{"formula": "Ti2MgSrO6", "sg": "I4mm, tetragonal", "xc": "MACE-MPA-0 (machine-learned potential)", "remark": "without LO-TO splitting", "top optical phonon [cm⁻¹]": 799}
{"formula": "ScSn2BiO6", "sg": "Amm2", "xc": "SevenNet-0 (machine-learned potential)", "remark": "without LO-TO splitting", "top optical phonon [cm⁻¹]": 581}
{"formula": "La3FeAl2O9", "sg": "P-3m1", "xc": "CHGNet 0.3.0 (machine-learned potential)", "remark": "without LO-TO splitting", "top optical phonon [cm⁻¹]": 736}
{"formula": "WHfO5", "sg": "I4mm, tetragonal", "xc": "DFT-PBEsol", "remark": "without LO-TO splitting", "top optical phonon [cm⁻¹]": 1032}
{"formula": "ZnGeN2", "sg": "P3m1", "case": "on the lattice of ZnSiN2", "expt.": "unstrained ZnGeN2 (Pna21): highest zone-centre phonon 785.9 cm⁻¹ (single crystal, polarized micro-Raman)", "xc": "PET-OMat-S (machine-learned potential)", "remark": "without LO-TO splitting", "top optical phonon [cm⁻¹]": 823}
{"formula": "NbSnPb2O6", "sg": "P4/mmm, tetragonal", "xc": "SevenNet-0 (machine-learned potential)", "remark": "without LO-TO splitting", "top optical phonon [cm⁻¹]": 624}
{"formula": "TaMo2VC4", "sg": "R3m, rhombohedral", "xc": "PET-OMAD-S (machine-learned potential)", "remark": "without LO-TO splitting", "top optical phonon [cm⁻¹]": 704}
{"formula": "GaN", "sg": "Fm-3m", "case": "on the lattice of AlN", "expt.": "unstrained GaN (F-43m): highest zone-centre phonon 552 cm⁻¹", "xc": "WC", "remark": "without LO-TO splitting", "top optical phonon [cm⁻¹]": 402}